First-principles data

orthorhombic Zn4SiTe6 (C222) by r2SCAN+rVV10 → calculated band-gap energy 1.41 eV
PtTeS (P31c) by HSE06 → calculated band-gap energy 0.64 eV
orthorhombic NaBaBN2 (Cmcm) by PBE → calculated band-gap energy 1.75 eV
rhombohedral Na4Sn2Si3O12 (R-3c) by r2SCAN → calculated band-gap energy 4.11 eV
monazite-type BiPO4 (P21/c) by HSE06 → calculated band-gap energy 5.35 eV [measured: band gap 3.87 eV (powder, diffuse reflectance)]
Zn2P2S6 (C2/m) by HSE06 → calculated band-gap energy 3.12 eV [measured: band gap 3.3 eV (optical absorption)]
monoclinic Tl2HfS3 (P21/m) by HSE06 → calculated band-gap energy 1.40 eV
monoclinic TlAlF4 (C2/c) by DD-r2SCANH with spin-orbit coupling → calculated band-gap energy 6.74 eV